Calculated properties

In2S3 (R-3c) by HSE06 hybrid DFT => minimum optical phonon frequency ω_min at the Γ point (imaginary modes negative) 64.06 cm-1
tetragonal thallium(I) tungstate (I-42m) by r2SCAN meta-GGA => average electron effective mass 0.60 mₑ
rhombohedral CdMg₃O₄ (R-3m) by DFT (PBEsol) => bulk modulus 152 GPa
tetragonal Ba₂WO₄ (I4/mmm) by SevenNet-l3i5 (machine-learned potential) (remark: doubtful: it relaxed to a cell whose proportions differ from the given one's by over 8%) => elastic stiffness c44 33.71 GPa, Poisson's ratio from the Hill-averaged bulk and shear moduli 0.314, polycrystalline longitudinal sound velocity 4.273 km s⁻¹, polycrystalline transverse sound velocity 2.225 km s⁻¹, Debye temperature derived from elastic moduli 286.7 K
monoclinic MgGeAs₂O₈ (C2/m) by r2SCAN meta-GGA => average electron effective mass 0.40 mₑ
KNa2BiO4 (I-42m) by PBEsol+D3(BJ) => volume per atom 16.0 A^3/atom
rhombohedral MgZr₂N (R3m) by DFT (PBEsol) => ρ0λ averaged over transport directions 14.04 10⁻¹⁶ Ω m², basal-plane resistivity scaling figure of merit (ρ0λ) 13.15 10⁻¹⁶ Ω m², ρλ product along [001] 16.25 10⁻¹⁶ Ω m², Poisson's ratio from the Hill-averaged bulk and shear moduli 0.278, polycrystalline longitudinal sound velocity 5.710 km s⁻¹, polycrystalline transverse sound velocity 3.166 km s⁻¹
orthorhombic RuAgO₃ (Pmmm) by HSE06 hybrid DFT => computed band gap 0.00 eV
orthorhombic RbCN (Pmmn) by DFT (PBEsol) => directionally averaged hole effective mass (harmonic mean) 3.282 mₑ, VRH shear modulus G 4.34 GPa, VRH-averaged elastic modulus E 11.89 GPa, Poisson's ratio from the Hill-averaged bulk and shear moduli 0.368, polycrystalline longitudinal sound velocity 2.943 km s⁻¹
double perovskite Ba2ScNbO6 (Fm-3m) by DFT (PBEsol) (remark: without LO-TO splitting) => highest-frequency Γ mode without LO–TO splitting 792 cm-1
trigonal Sc₂InAl₃N₆ (P-3m1), +0.8% biaxial strain in the (0001) plane by SCAN0 => computed band gap 3.41 eV
orthorhombic Ti₂CoRuPt₂Al₂ (C222) by HSE06 hybrid DFT => formation energy from the elements -1.06 eV per atom
tetragonal CoPtSi₄ (P4/mmm) by AM05 => volume per atom 14.0 A^3/atom
rhombohedral ZnInAsSe (R3m), +0.5% biaxial strain in the (0001) plane by HSE06 hybrid DFT => computed Eg^dir 0.974 eV, ΔE vs. the undeformed cell 0.379 meV/atom, average in-plane stress (σxx + σyy)/2 (tensile > 0) 0.604 GPa
monoclinic Co₂Fe₃ (C2/m) by r2SCAN meta-GGA (remark: without LO-TO splitting) => highest-frequency Γ mode without LO–TO splitting 302 cm-1
monoclinic MgBi₂O₄ (C2/m) by DFT (PBEsol) => static k value 29.0
BaZnIn3 (I-4m2) by optB86b-vdW => formation energy from the elements -0.35 eV per atom
kesterite Ag₂ZnGeS₄ by HSE06 hybrid DFT => computed band gap 2.17 eV; vs observed: Ag2ZnGeS4 (phase not stated): band gap 2.5 eV (powder)
tetragonal ZnAl₂SnN₄ (I-4) by DFT (PBEsol) => directionally averaged hole effective mass (harmonic mean) 0.515 mₑ, VRH shear modulus G 91.41 GPa, VRH-averaged elastic modulus E 233.6 GPa, elastic stiffness c11 245.2 GPa, elastic stiffness c12 143.1 GPa
trigonal SrCa₂S₃ (P-3m1) by PET-OMAD-S (machine-learned potential) => elastic stiffness c44 45.25 GPa, Poisson's ratio from the Hill-averaged bulk and shear moduli 0.232, polycrystalline longitudinal sound velocity 5.861 km s⁻¹, polycrystalline transverse sound velocity 3.464 km s⁻¹, Debye temperature derived from elastic moduli 397.7 K
tetragonal AgHg₂AlTe₄ (I-42m), at 1.5 GPa by r2SCAN meta-GGA (remark: without LO-TO splitting) => highest-frequency Γ mode without LO–TO splitting 308 cm-1
W2RuNi (Pmm2), +2% uniaxial strain along [001] by r2SCAN meta-GGA => minimum optical phonon frequency ω_min at the Γ point (imaginary modes negative) 72.67 cm-1
Zr2AuCu (P4/mmm) by DFT-LDA => volume per atom 17.6 A^3/atom
rhombohedral BiP₃S₂Te₄ (R3m) by r2SCAN+D3(BJ)-ATM => computed band gap 0.16 eV
Zn2C (P63/mmc) by SevenNet-0 (machine-learned potential) => minimum optical phonon frequency ω_min at the Γ point (imaginary modes negative) 35.66 cm-1
gamma-indium monoselenide, +4.5% shear strain between [1-100] and [0001] by HSE06+D3 => computed band gap 1.19 eV; vs observed: unstrained InSe (R3m): band gap 1.26 eV (300 K, Photoluminescence)
hexagonal BaCu₂ (P6/mmm) by PET-OMat-S (machine-learned potential) => VRH shear modulus G 17.63 GPa, VRH-averaged elastic modulus E 46.35 GPa, elastic stiffness c11 67.82 GPa, elastic stiffness c12 34.74 GPa, elastic stiffness c13 30.59 GPa, elastic stiffness c33 51.82 GPa
hexagonal silver aluminum oxide (P6₃/mmc), +3.38% shear strain between [11-20] and [0001] by AM05 => computed band gap 1.52 eV; vs observed: unstrained AgAlO2 (Pna21): band gap 2.95 eV (powder)
tetragonal LuNi₂Si₂ (I4/mmm), -1% uniaxial strain along [100] by DFT (PBEsol) => minimum optical phonon frequency ω_min at the Γ point (imaginary modes negative) 141.0 cm-1
chalcopyrite silver aluminium sulfide (I-42d), -1% uniaxial strain along [001] by vdW-DF-C09 => computed band gap 2.08 eV; vs observed: unstrained AgAlS2 (I-42d): band gap 3.13 eV (single crystal, room-temperature gap)
Nb3Co2Ga3 (P-62m) by DFT (PBEsol) => bulk modulus 175 GPa
monoclinic Pt₂Te₂SeS (Pm) by PET-OMat-S (machine-learned potential) => VRH shear modulus G 30.60 GPa, VRH-averaged elastic modulus E 75.55 GPa, Poisson's ratio from the Hill-averaged bulk and shear moduli 0.235, polycrystalline longitudinal sound velocity 3.107 km s⁻¹, polycrystalline transverse sound velocity 1.829 km s⁻¹, Debye temperature derived from elastic moduli 212.6 K